Within DFT-PBEsol, wolframite-type manganese molybdate in P2/c, #13 is found to have a formation energy of -1.87 eV atom⁻¹. In experiments on MnMoO4 (C2/m), the formation enthalpy is -284.8 kcal/mol (298 K, solution calorimetry).
EuWO4 in I41/a was studied in RPBE, where its formation energy equals -2.52 eV atom⁻¹.
Cu<sub>2</sub>MgS<sub>4</sub>Si in Pmn2<sub>1</sub>, #31 was studied in r2SCAN+D3, where its formation energy equals -0.85 eV atom⁻¹.
PRe<sub>2</sub> in Pnma, #62 was studied in MS2, where its formation energy equals -0.26 eV atom⁻¹.
Within r2SCAN+D4, spinel LiTi2O4 in Fd-3m is found to have a formation energy of -3.15 eV atom⁻¹.
chalcopyrite zinc germanium phosphide in I-42d, #122 was studied in revPBE+D3, where its formation energy equals -0.17 eV atom⁻¹. Measurements on it find a formation enthalpy of -96.7 kJ/mol.
Within PET-OMATPES (a learned potential that was trained on r2SCAN), at its own relaxed structure and not DFT's, phosphoric acid (H<sub>3</sub>PO<sub>4</sub>) in P2<sub>1</sub>/c, #14 is found to have a formation energy of -1.61 eV atom⁻¹. Experiment gives H3PO4 (P21/c) a formation enthalpy of -1284.4 kJ/mol (298 K).
FeSi-type chromium monosilicide was studied in DFT-HSE06, where its formation energy equals 0.01 eV atom⁻¹. In the lab, CrSi (P213) shows a formation enthalpy of -53.3 kJ/mol (298 K, Knudsen effusion mass spectrometry).
D019 InSc<sub>3</sub> was studied in r2SCAN0, where its formation energy equals -0.41 eV atom⁻¹.
wittichenite BiCu<sub>3</sub>S<sub>3</sub> was studied in HSE06+D3, where its formation energy equals -0.30 eV atom⁻¹. In experiments on BiCu3S3 (P212121), the formation enthalpy is -209.9 kJ/mol (powder, 298 K, EMF with solid electrolyte).
CsGdTe<sub>3</sub>Zn in Cmcm, #63 was studied in r2SCAN+rVV10, corrected for spin-orbit coupling, where its formation energy equals -1.29 eV atom⁻¹.
α-sodium metavanadate was studied in BEEF-vdW, where its formation energy equals -2.37 eV atom⁻¹. When NaVO3 (C2/c) is measured, the formation enthalpy is -1145.8 kJ/mol (298 K).
GdScS3 in Pnma was studied in DFT-PBEsol, where its formation energy equals -2.07 eV atom⁻¹.
orthorhombic yttrium fluoride was studied in BEEF-vdW, where its formation energy equals -4.26 eV atom⁻¹. Experiment gives YF3 (Pnma) a formation enthalpy of -1718 kJ/mol (orthorhombic).
Ruddlesden-Popper Sr2TiO4 in I4/mmm was studied in r2SCAN+D3, where its formation energy equals -3.40 eV atom⁻¹. Experiment gives it a formation enthalpy of -2288 kJ/mol (298 K, Kubaschewski's thermochemical tables).
Within SCAN, Ba5(BO3)3F in Pnma is found to have a formation energy of -3.17 eV atom⁻¹.
triclinic ruthenium tetraphosphide was studied in DFT-r2SCAN, where its formation energy equals -0.53 eV atom⁻¹.
HoIr<sub>2</sub> in Fd-3m, #227 was studied in optB86b-vdW, where its formation energy equals -0.84 eV atom⁻¹.
Within DFT-PBE, beta-ferrous sulfate is found to have a formation energy of -1.20 eV atom⁻¹. Measurements on FeSO4 (orthorhombic) find a formation enthalpy of -928 kJ/mol.
β-NaFeO2-type lithium thioindate was studied in rVV10, where its formation energy equals -0.99 eV atom⁻¹.
Mg<sub>3</sub>N<sub>4</sub>SiSr in I4<sub>1</sub>/a, #88 was studied in DFT-r2SCAN, where its formation energy equals -1.19 eV atom⁻¹.
Within r2SCAN+rVV10, chalcopyrite cadmium silicon arsenide is found to have a formation energy of -0.19 eV atom⁻¹. When it is measured, the formation enthalpy is -74.5 kJ/mol.
InP<sub>2</sub>Se<sub>6</sub>Tl in P-1, #2 was studied in DFT-HSE06 (remark: it relaxed far from the starting structure), where its formation energy equals -0.36 eV atom⁻¹.
Within DFT-r2SCAN, Bi2Ga4O9 in Pbam is found to have a formation energy of -1.84 eV atom⁻¹.